{"formula": "Mg2Rh5B2Sb", "sg": "P4/mbm", "xc": "DFT-r2SCAN", "magnitude of the B quadrupole coupling constant [MHz]": 0.396, "highest pure quadrupole resonance frequency of boron [MHz]": 0.220, "electric field gradient Vzz at Sb [×10²¹ V/m²]": 21.0, "asymmetry parameter η of the Sb EFG tensor": 0.00, "magnitude of the Sb quadrupole coupling constant [MHz]": 276, "highest pure quadrupole resonance frequency of antimony [MHz]": 82.9}
{"formula": "platinum silver antimonide Pt12AgSb3", "sg": "P4/mmm", "xc": "DFT-r2SCAN", "partial DOS of Pt 5d states at EF per eV and Pt atom": 0.47, "partial DOS of Ag 4d states at EF per eV and Ag atom": 0.037, "partial DOS of Sb 5s states at EF per eV and Sb atom": 0.013, "partial DOS of Sb 5p states at EF per eV and Sb atom": 0.13}
{"formula": "magnesium chromium tantalum nitride Mg3CrTa3N8", "sg": "R-3m", "xc": "DFT-r2SCAN", "first-neighbor distance r(Cr–N) [Å]": 2.08, "first-neighbor distance r(Ta–N) [Å]": 2.09, "first-neighbor distance r(Mg–N) [Å]": 2.20}
{"formula": "Na3Cd4F12", "sg": "Im-3", "xc": "DFT-r2SCAN", "abs. cross section per particle volume (small sphere in water, 400–700 nm) [μm²/μm³]": 3.2, "abs. cross section per particle volume (small sphere in water, 700–1350 nm) [μm²/μm³]": 6.3}
{"formula": "Ba3Pt2Zn3 intermetallic", "sg": "Cmcm", "xc": "DFT-r2SCAN", "worst-axis ρ0λ [×10⁻¹⁶ Ω m²]": 34.8}
{"formula": "Pd2NiAl intermetallic", "sg": "I4/mmm", "xc": "DFT-r2SCAN", "volume [Å^3/atom]": 13.4}
{"formula": "Mn2TiGa", "sg": "Fm-3m", "xc": "DFT-r2SCAN", "volume scaling exponent of the magnetic moment": 1.22, "inverse volume compressibility [GPa]": 85.5}
{"formula": "RbErP2Se7", "sg": "C2", "xc": "r2SCAN+rVV10", "electron DOS effective mass [m₀]": 1.1, "NC (300 K) [per cm³]": 3e+19, "splitting between the lowest and second-lowest conduction bands [eV]": 0.50, "hole effective mass mp* [m₀]": 1.3, "effective hole mass for density of states calculations [m₀]": 2.5, "valence-band effective DOS at room temperature [per cm³]": 1e+20}
{"formula": "YPaGe2O8", "sg": "I-4m2", "xc": "r2SCAN shifted to the HSE06 gap+SOC", "long-wavelength refractive index": 1.92, "clamped-ion dielectric permittivity ε(∞)": 3.68, "index of refraction at 589 nm": 1.96, "birefringence in the long-wavelength limit": 0.080, "birefringence at a wavelength of 589 nm": 0.086, "constringence": 34}
{"formula": "uranium niobium oxide UNb3O10", "sg": "Fddd", "xc": "r2SCAN+U", "formation energy from the elements [eV per atom]": -3.12}
{"formula": "α-bismuth monobromide", "lab value": "band gap = 0.26 eV (4.2 K, scanning tunnelling spectroscopy away from step edges)", "xc": "r2SCAN+rVV10", "calculated smallest direct gap [eV]": 0.74, "calculated band gap with SOC [eV]": 0.00}
{"formula": "potassium strontium neptunium oxide K3Sr2NpO6", "sg": "C2/m", "xc": "DFT-r2SCAN", "formation energy from the elements [eV per atom]": -2.67}
{"formula": "orthorhombic distrontium silicide", "xc": "DFT-HSE06", "calculated smallest direct gap [eV]": 0.81, "calculated band gap with SOC [eV]": 0.82}
{"formula": "LiPdGa intermetallic", "sg": "P-3m1", "xc": "DFT-r2SCAN", "width of the hyperbolic region [eV]": 0.00, "mean interband ε″ (800–2500 nm)": 16}
{"formula": "IrCu2Zn5 intermetallic", "sg": "I4/mmm", "xc": "DFT-r2SCAN", "volume [Å^3/atom]": 13.0}
{"formula": "lanthanum nickel antimonide La4Ni3Sb8", "sg": "P-4m2", "xc": "r2SCAN+rVV10", "imaginary dielectric function ε2 (interband only) at 0.5 eV": 74, "imaginary dielectric function ε2 (interband only) at 0.75 eV": 42, "imaginary dielectric function ε2 (interband only) at 1 eV": 26, "imaginary dielectric function ε2 (interband only) at 1.25 eV": 17, "imaginary dielectric function ε2 (interband only) at 1.5 eV": 12, "imaginary dielectric function ε2 (interband only) at 2 eV": 9.0}
{"formula": "Sc2MnCo2 intermetallic", "sg": "Immm", "xc": "DFT-r2SCAN", "imaginary dielectric function ε2 (interband only) at 0.5 eV": 39, "imaginary dielectric function ε2 (interband only) at 0.75 eV": 36, "imaginary dielectric function ε2 (interband only) at 1 eV": 32, "imaginary dielectric function ε2 (interband only) at 1.25 eV": 30, "imaginary dielectric function ε2 (interband only) at 1.5 eV": 25, "imaginary dielectric function ε2 (interband only) at 2 eV": 23}
{"formula": "Y2ScRhPd2Sn3", "sg": "Amm2", "xc": "DFT-r2SCAN", "electric field gradient Vzz at Rh [×10²¹ V/m²]": 9.95, "asymmetry parameter η of the Rh EFG tensor": 0.10, "electric field gradient Vzz at Pd [×10²¹ V/m²]": 13.8, "asymmetry parameter η of the Pd EFG tensor": 0.14, "magnitude of the Pd quadrupole coupling constant [MHz]": 220, "highest pure quadrupole resonance frequency of palladium [MHz]": 65.6}
{"formula": "BaMnP2O7", "sg": "P21/c", "xc": "r2SCAN+U", "second-order elastic constant C44 [GPa]": 27.6, "second-order elastic constant C55 [GPa]": 36.9, "second-order elastic constant C66 [GPa]": 44.1, "second-order elastic constant C15 [GPa]": 10.4, "second-order elastic constant C25 [GPa]": 12.2, "second-order elastic constant C35 [GPa]": 0.7}
{"formula": "gold indium tin sulfide AuInSnS3", "sg": "Cmcm", "xc": "DFT-r2SCAN", "average Au Bader charge [e]": 0.01, "average In Bader charge [e]": 1.44, "average Sn Bader charge [e]": 1.13, "average S Bader charge [e]": -0.86}
{"formula": "NbV4W intermetallic", "sg": "F-43m", "xc": "DFT-r2SCAN", "imaginary dielectric function ε2 (interband only) at 0.5 eV": 44, "imaginary dielectric function ε2 (interband only) at 0.75 eV": 51, "imaginary dielectric function ε2 (interband only) at 1 eV": 37, "imaginary dielectric function ε2 (interband only) at 1.25 eV": 35, "imaginary dielectric function ε2 (interband only) at 1.5 eV": 41, "imaginary dielectric function ε2 (interband only) at 2 eV": 44}
{"formula": "Mg3Al14O24", "sg": "Cm", "xc": "r2SCAN shifted to the HSE06 gap", "direct absorption onset at α = 1 μm⁻¹ [eV]": 7.04, "calculated onset–gap separation (E_onset − E_gap) [eV]": 0.61, "direct absorption onset at α = 10 μm⁻¹ [eV]": 7.89, "α_dir(589 nm) [per μm]": 0.00, "ideal solar cell efficiency for a 0.5 μm thick absorber with direct absorption only [%]": 0.0}
{"formula": "Ba2PdCuAl6", "sg": "R-3m", "xc": "DFT-r2SCAN", "second-order elastic constant C11 [GPa]": 132, "second-order elastic constant C12 [GPa]": 39.5, "second-order elastic constant C13 [GPa]": 29.2, "second-order elastic constant C33 [GPa]": 112, "second-order elastic constant C44 [GPa]": 34.6, "second-order elastic constant C14 [GPa]": -8.5}
{"formula": "Sc8C3NSe3", "sg": "R-3m", "xc": "DFT-r2SCAN", "average atomic basin volume of scandium from Bader analysis [Å³]": 11.4, "average atomic basin volume of carbon from Bader analysis [Å³]": 19.9, "average atomic basin volume of nitrogen from Bader analysis [Å³]": 16.3, "average atomic basin volume of selenium from Bader analysis [Å³]": 27.4}
{"formula": "Pt2CuZn3", "sg": "P-3m1", "xc": "DFT-r2SCAN", "plasma energy [eV]": 6.47, "Fermi velocity vF (rms) [×10⁵ m/s]": 8.27, "product of resistivity and mean free path [×10⁻¹⁶ Ω m²]": 10.7, "minimum plasma energy ħω_p [eV]": 5.85, "ħω_p (max) [eV]": 6.76, "best-axis ρλ [×10⁻¹⁶ Ω m²]": 9.86}
{"formula": "La2TiPt3Ga4 intermetallic", "sg": "P-4m2", "xc": "DFT-r2SCAN", "mass per unit volume [g/cm³]": 9.99}
{"formula": "yttrium iron cobalt silicide Y2FeCoSi2", "sg": "P-4m2", "xc": "DFT-r2SCAN", "remark": "metallic, and in good metals electrons carry most of the heat", "ratio of bulk to shear moduli (K/G)": 1.37, "P-wave velocity VP [km s⁻¹]": 5.74, "transverse sound velocity [km s⁻¹]": 3.49, "average sound velocity [km s⁻¹]": 3.85, "T_Debye [K]": 441, "minimum phonon thermal conductivity [W m-1 K-1]": 1.0}
{"formula": "GeVSe3", "sg": "P-1", "xc": "r2SCAN+rVV10", "energy above the ground-state hull [meV/atom]": 23, "cohesion energy [eV per atom]": 4.04, "mass per unit volume [g/cm³]": 5.29}
{"formula": "copper nickel sulfide Cu3NiS4", "sg": "I-42m", "xc": "DFT-r2SCAN", "formation energy from the elements [eV per atom]": -0.33}
{"formula": "La7Sn intermetallic", "sg": "Fm-3m", "xc": "DFT-r2SCAN", "real permittivity ε′ at 633 nm": -11, "imaginary part of the dielectric constant at a wavelength of 633 nm": 20}
{"formula": "cesium potassium technetium oxide CsKTcO4", "sg": "P21/m", "xc": "DFT-r2SCAN", "saturation magnetic polarisation Js [T]": 0.074}
{"formula": "Sr8Pd5Au intermetallic", "sg": "I-4", "xc": "DFT-r2SCAN", "plasma energy [eV]": 2.74, "Fermi velocity vF (rms) [×10⁵ m/s]": 4.63, "product of resistivity and mean free path [×10⁻¹⁶ Ω m²]": 31.9, "minimum plasma energy ħω_p [eV]": 2.70, "ħω_p (max) [eV]": 2.76, "best-axis ρλ [×10⁻¹⁶ Ω m²]": 31.4}